Computed values

Task: estimate the HSE06 result for the (100) surface of TlAsSe3 in P21 (14.3 Å film).
Answer: calculated band gap 1.46 eV

Task: estimate the r2SCAN result for the (110) surface of LaZnAl in C2/m (3.9 Å film).
Answer: calculated band gap 0.00 eV

Task: estimate the HSE06 result for TaAu5 in P4/mmm.
Answer: calculated band gap 0.00 eV

Q: What does HSE06 give for RbSnCl3 (010) in Amm2 (slab thickness = 19.0 Å) (remark: doubtful: the cells may differ in a second way, such as a distortion that only some of them made, so their differences needn't come from the stated change)?
A: The calculated band gap is 2.53 eV.

Q: What does HISS give for the (100) surface of Y3GeTe2 in Immm (6.3 Å film)?
A: The calculated band gap is 0.00 eV.

Q: What does r2SCAN give for Sc8TaSbS4 in Amm2?
A: The calculated band gap is 0.00 eV.

Q: What does GW (G₀W₀@r2SCAN) give for YSc3GaN5 in Imm2?
A: The calculated band gap is 1.35 eV.

Q: What does HSE06 give for K2TeSe3 (001) in P2_1/c (slab thickness = 12.5 Å)?
A: The calculated band gap is 2.74 eV.

Task: estimate the MVS result for a (010)-oriented slab of OsTe2 (thickness of about 13 Å, with substitution of the outermost Te by S).
Answer: calculated band gap 0.00 eV

Q: What does MS0 give for Cu2HgSiS3Se in Cm?
A: The calculated band gap is 0.59 eV.

Q: What does PBEsol give for Al2BAs3 in I-4m2?
A: The calculated band gap is 0.69 eV.

Q: What does DD-RSH-CAM give for Al5P4Sb in Imm2?
A: The calculated band gap is 1.21 eV.

Q: What does HSE06 give for Sc8Sn2SeS5 in Immm?
A: The calculated band gap is 0.00 eV.

Task: estimate the N12-SX result for Ti2N2O (010) in Cmc2_1 (slab thickness = 6.0 Å).
Answer: calculated band gap 3.35 eV

Task: estimate the HSEsol result for NiWP2 (10-10) in P6_3/mmc (slab thickness = 8.6 Å).
Answer: calculated band gap 0.00 eV

Task: estimate the HSE06 result for LiCrSe2 (11-20) in P-3m1 (slab thickness = 10.9 Å).
Answer: calculated band gap 0.96 eV

Q: What does HSE06 give for Pb3O4 in P4_2/mbc?
A: The calculated band gap is 2.08 eV.
In the lab, it shows a band gap of 2.1 eV (powder, optical).

Task: estimate the HISS+SOC result for Mo3WSe4S4 in Cm.
Answer: calculated band gap 1.45 eV

Q: What does HSE06 give for Nb2AuC (11-20) in R3m (slab thickness = 9.4 Å)?
A: The calculated band gap is 0.00 eV.

Q: What does HISS+SOC give for double perovskite Ba2CaWO6 in Fm-3m?
A: The calculated band gap is 5.02 eV.
Measurements on Ba2CaWO6 (I4/m) find a band gap of 3.6 eV (powder, diffuse reflectance).

Task: estimate the r2SCAN result for the (110) surface of Zr2NbRh in P4/mmm (11.6 Å film).
Answer: calculated band gap 0.00 eV

Task: estimate the LDA result for NbTi2Sn2S10 in C2/m.
Answer: calculated band gap 0.00 eV

Q: What does r2SCAN give for Y2NiF8 (110) in C2/m (slab thickness = 5.5 Å)?
A: The calculated band gap is 3.25 eV.

Q: What does r2SCAN give for the (100) surface of Ta3Mo in P21/m (10.6 Å film)?
A: The calculated band gap is 0.00 eV.